Calculated properties

Crystal & Space group & Case & Method & Volume [Å³ per atom] & experiment \\
\hline
K3Cl2Br & P-3m1, #164 & biaxially strained by +2% in the (0001) plane & PBE+D3(BJ) & 29 & - \\
rutile SnO2 & - & uniaxially strained by +3% along [001] & DFT (PBEsol) & 12 & unstrained SnO2 (P42/mnm): volume = 11.92 Å³/atom (diffraction) \\
Ba2SnRuO6 & Fm-3m, #225 & - & RPBE & 15 & - \\
KNbO3 & Pm-3m & - & DFT-LDA & 12 & KNbO3 (P4mm): volume = 12.98 Å³/atom (diffraction) \\